First-principles data

| Compound | Space group | System | Method | Remark | Result | measured |
|---|---|---|---|---|---|---|
| 1T-SSeSn | - | P = 2 GPa | PBE+D3(BJ) | - | lowest optical phonon at the zone centre (negative if imaginary) 150.9 cm⁻¹ | - |
| SnSi7C8 | Cm | - | DFT (PBEsol) | - | hole mass (harmonic mean over directions) 0.648 m_e | - |
| Ag$_{4}$In$_{6}$Rb | P$\bar{6}$m2 | P = 2 GPa | DFT (r2SCAN) | - | lattice constant a 8.109 Å; lattice constant c 4.526 Å; density 7.769 g/cm³; mean distance to the nearest neighbour 2.930 Å; shortest distance from In to its first shell of neighbours 2.840 Å; longest distance from In to its first shell of neighbours 3.608 Å | - |
| CoFe | Cmmm | - | WC | - | magnetic moment 2.1 μB per atom | CoFe (CsCl type (B2), Pm-3m): saturation moment per atom 2.35 μB (atomically ordered) |
| O$_{2}$Zr | Pca2$_{1}$ | - | DFT (PBE) | - | lattice constant a 5.325 Å; lattice constant b 5.099 Å; lattice constant c 5.129 Å; density 5.878 g/cm³; mean distance to the nearest neighbour 2.076 Å; shortest distance from Zr to its first shell of neighbours 2.045 Å | a = 5.26, b = 5.068, c = 5.077 Å (diffraction, on the paper's own axes); O2Zr (monoclinic, P21/c): density 5.65 g/cm³ |
| Te-I | - | under biaxial strain of +2% in the (0001) plane | PET-OMat-S (machine-learned potential) | - | lowest optical phonon at the zone centre (negative if imaginary) 76.35 cm⁻¹ | - |
| B$_{4}$P$_{3}$Sb | P$\bar{4}$3m | - | DFT (PBE) | - | lattice constant a 4.731 Å; density 4.045 g/cm³; mean distance to the nearest neighbour 2.030 Å | - |
| Bi$_{2}$GeSb$_{2}$Te$_{7}$ | P3m1 | under biaxial strain of +1.5% in the (0001) plane | rev-vdW-DF2 | doubtful: the gap is so narrow that the bands may be inverted | electron effective mass 0.12 electron masses | - |
| TiSi | Cmmm | +1% biaxial strain in the (010) plane | MACE-MPA-0 (machine-learned potential) | - | lowest optical phonon at the zone centre (negative if imaginary) 159.8 cm⁻¹ | - |
| BrF$_{2}$Na | R$\bar{3}$m | fixed NaIF$_{2}$ cell | HSE06@PBE | - | theoretical smallest direct gap 4.757 eV | - |
| BrCu | - | two-dimensional (2D) nanosheet | hybrid DFT (HSE06) | - | theoretical smallest direct gap 3.246 eV | - |
| TiTa8AlC6 | P-6m2 | +1.2% biaxial strain in the (0001) plane | DFT (PBEsol) | - | density of states within about 0.4 eV of the Fermi level 0.467 states/eV per atom; spin polarisation near the Fermi level 2.55 %; largest spin moment on one atom 0.199 μB; energy relative to the unstrained cell 6.002 meV/atom; mean in-plane stress, positive in tension 6.071 GPa | - |
| Ga$_{2}$InP$_{3}$ | I$\bar{4}$m2 | under biaxial strain of +0.75% in the (110) plane | GFN1-xTB (tight binding) | - | energy relative to the unstrained cell 0.862 meV/atom; mean in-plane stress, positive in tension 0.771 GPa | - |
| tetragonal O$_{3}$PbTi | P4mm | - | hybrid DFT (HSE06) | - | theoretical smallest direct gap 3.734 eV | - |
| NiPt$_{2}$Ru | P4/mmm | [110] axis strained uniaxially by -3.6% | DFT (PBE) | - | density of states within about 0.2 eV of the Fermi level 1.567 states/eV per atom; energy relative to the unstrained cell 24.02 meV/atom; uniaxial stress, positive in tension -16.07 GPa | - |
| CGeSn$_{2}$ | P3m1 | - | DFT (PBEsol) | - | volume 22 Å³ per atom | - |
| Ta5NbN3 | Cm | +2% biaxial strain in the (001) plane, other dimensions held | DFT (PBE) | - | density of states within about 0.2 eV of the Fermi level 0.383 states/eV per atom; energy relative to the unstrained cell 19.42 meV/atom; mean in-plane stress, positive in tension 11.33 GPa | - |
| HfMoSi | Pnma | under biaxial strain of +4.5% in the (001) plane | DFT (PBEsol) | - | lattice constant a 7.212 Å; lattice constant b 3.610 Å; lattice constant c 7.913 Å; density 9.752 g/cm³; mean distance to the nearest neighbour 2.613 Å; shortest distance from Si to its first shell of neighbours 2.531 Å | - |
| GeSc$_{2}$SeTe$_{3}$ | - | two-dimensional (2D) nanosheet, both in-plane lattice constants changed by +0.5% | rev-vdW-DF2 | - | energy relative to the unstrained cell 0.325 meV/atom; mean in-plane stress, positive in tension 0.603 N/m | - |
| AlNi$_{2}$Se$_{2}$ | I4/mmm | - | SevenNet-l3i5 (machine-learned potential) | without LO-TO splitting | highest zone-center phonon 224 cm⁻¹ | - |
| AlAs$_{4}$Ga$_{6}$P$_{3}$ | R3m | - | RPBE | doubtful: it includes the strain energy of another functional's geometry | formation energy -0.4 eV per atom | - |
| ordered W$_{0.5}$Mo$_{0.5}$Se$_{2}$ | P$\bar{6}$m2 | [1$\bar{1}$00]–[11$\bar{2}$0] shear strain: +2.4% | PBE0@PBE | - | theoretical smallest direct gap 2.643 eV | unstrained W0.5Mo0.5Se2 (alloy, P63/mmc): smallest direct gap 1.56 eV (optical absorption at room temperature) |
| CrTaN2 | P4/mmm | spins alternating (110) planes | WC | - | magnetic moment 0.0 μB per atom | - |
| S$_{4}$TiTl$_{2}$Zn | C2/m | - | PET-MAD-S 1.6 (machine-learned potential) | - | shear modulus (Hill average) 17.23 GPa; Young's modulus (Hill average) 44.46 GPa; Poisson's ratio (Hill average) 0.290; longitudinal speed of sound in a polycrystal 3.086 km/s; transverse speed of sound in a polycrystal 1.678 km/s; elastic Debye temperature 198.7 K | - |
| BN$_{2}$Sc | P3m1 | P = 5 GPa | HSEsol | - | theoretical smallest direct gap 2.977 eV | - |
| Au$_{6}$Cs$_{4}$S$_{5}$ | P31m | [0001] axis strained uniaxially by +1% | DFT (r2SCAN) | without LO-TO splitting | highest zone-center phonon 350 cm⁻¹ | - |
| BaIn2 | P4/nmm | - | PET-OMAD-S (machine-learned potential) | - | shear modulus (Hill average) 12.45 GPa; Young's modulus (Hill average) 32.41 GPa; elastic constant C11 46.84 GPa; elastic constant C12 13.88 GPa; elastic constant C13 19.66 GPa; elastic constant C33 45.88 GPa | - |
| B2 AuMg | Pm$\bar{3}$m | - | DFT (LDA) | - | formation energy -0.6 eV per atom | - |
| Si$_{2}$VW | Pmm2 | under biaxial strain of +2.4% in the (010) plane | DFT (PBE) | - | density of states within about 0.2 eV of the Fermi level 0.621 states/eV per atom; mean Fermi velocity 3.471 10⁵ m/s; energy relative to the unstrained cell 6.782 meV/atom; mean in-plane stress, positive in tension 3.245 GPa | - |
| ordered Ga$_{0.5}$Al$_{0.5}$As | Cm | under biaxial strain of +1% in the (001) plane | PBE0@PBE | - | theoretical smallest direct gap 2.106 eV | - |
| Ge$_{2}$O$_{5}$SiZn | P3m1 | - | DFT (LDA) | - | theoretical band gap 0.0 eV | - |
| Ge$_{3}$Sc$_{5}$ | P6$_{3}$/mcm | - | DFT (PBE) | - | volume 20 Å³ per atom | - |